Simulation summary

formula	symmetry	system	method	remark	result	experiment
rhombohedral N$_{4}$Sc$_{5}$	R$\bar{3}$m	-	rVV10	without LO-TO splitting	highest optical phonon frequency at Γ 580 cm⁻¹	-
orthorhombic CdPb$_{3}$Sn$_{2}$Te$_{6}$	Amm2	-	vdW-DF3-opt1	-	average DOS within approximately ±0.4 eV of the Fermi level 0.159 states/eV per atom	-
monoclinic F$_{4}$Na$_{2}$OSTe	Cm	-	r²SCAN	-	mean radius of the first coordination shell around the sodium site 2.851 Å	-
orthorhombic CHf$_{3}$N$_{3}$Nb	Pmmm	-	MS0	-	cell volume per atom 11.4 Å³/atom	-
orthorhombic Ir$_{3}$Rh$_{3}$TaV$_{2}$Zn$_{3}$	Imm2	-	MACE-MPA-0 (machine-learned potential)	-	ΔE$_{f}$ -0.48 eV atom⁻¹	-
orthorhombic CuNbNi$_{6}$	Cmmm	-	SevenNet-l3i5 (machine-learned potential)	-	bulk modulus B 204 GPa	-
rhombohedral AgBiSTe	R3m	-	GGA-PBEsol	-	lowest zone-center optical phonon frequency (negative if imaginary) 62.72 cm⁻¹	-
tetragonal AuCuV$_{3}$	I4mm	-	r²SCAN	-	cell volume per atom 13.7 Å³/atom	-
orthorhombic Al$_{3}$As$_{3}$InP	Pmm2	P = 2 GPa	LDA	-	calculated E$_{g}$^dir 1.185 eV	-
MnB	Cmcm	-	WC	-	average DOS within approximately ±0.2 eV of the Fermi level 0.556 states/eV per atom; ⟨v$_{F}$⟩ 2.811 10⁵ m/s; spin polarisation in the vicinity of the Fermi level 14.47 %; highest spin magnetic moment among all atomic sites 1.779 Bohr magnetons	-
hexagonal CaCuP	P6$_{3}$/mmc	-	GGA-PBEsol	-	cell volume per atom 17.9 Å³/atom	-
sinoite (N$_{2}$OSi$_{2}$)	-	+3% (001) biaxial strain	GGA-PBEsol	without LO-TO splitting	highest optical phonon frequency at Γ 994 cm⁻¹	-
rhombohedral As$_{2}$GaIn	R3m	-	PET-OMat-S (machine-learned potential)	-	cell volume per atom 26.8 Å³/atom	-
orthorhombic Ag$_{2}$Al$_{5}$Cu$_{2}$In$_{3}$	Fmm2	-	rev-vdW-DF2	doubtful: it includes the strain energy of another functional's geometry	formation energy referenced to the P4/mmm phases of AgCuIn$_{4}$ and AgCuAl$_{4}$ 57.80 meV/atom	-
Ag4NiAu	P4/mmm	-	WC	-	average DOS within approximately ±0.2 eV of the Fermi level 0.468 states/eV per atom	-
GaN	P42/mnm	-	HSE06	-	calculated E$_{gap}$ 3.19 eV	GaN (2H, P63mc): band gap = 3.4 eV
rhombohedral BeCdTe$_{4}$Zn$_{2}$	R3m	-	r²SCAN	-	lattice constant a 4.312 Å; lattice parameter c 42.73 Å; ρ 5.520 g/cc; average nearest-neighbor distance 2.599 Å	-
tetragonal AgAsNa$_{2}$O$_{4}$	I$\bar{4}$	-	DSH	-	calculated E$_{g}$^dir 5.379 eV	-
monoclinic O$_{2}$Te	C2	-	r²SCAN	doubtful: it relaxed to a cell whose proportions differ from the given one's by over 8%	cell volume per atom 15.9 Å³/atom	O2Te (P41212): volume = 14.66 Å³/atom (diffraction)
monoclinic Al$_{2}$AsB$_{2}$Bi$_{3}$	C2	-	HSE06	-	calculated E$_{gap}$ 0.52 eV	-
rhombohedral AlO$_{3}$Sc	R3c	-	LDA	-	cell volume per atom 9.4 Å³/atom	AlO3Sc (Pnma): volume = 9.30 Å³/atom (293 K, diffraction)
tetragonal LaO$_{8}$V$_{2}$Y	I$\bar{4}$m2	-	HSE06+BSE	doubtful	electron–hole binding energy of the lowest direct excitonic state 1.114 eV; lowest dipole-allowed exciton energy 3.902 eV; real part of the complex refractive index at 589 nm with excitonic effects 2.119	-
tetragonal Au$_{5}$Cr$_{2}$Pt	I4/mmm	-	GGA-PBEsol	-	bulk modulus B 174 GPa	-
tetragonal InTi$_{3}$Zn$_{2}$	P4/mmm	-	SevenNet-0 (machine-learned potential)	-	lowest zone-center optical phonon frequency (negative if imaginary) 66.25 cm⁻¹	-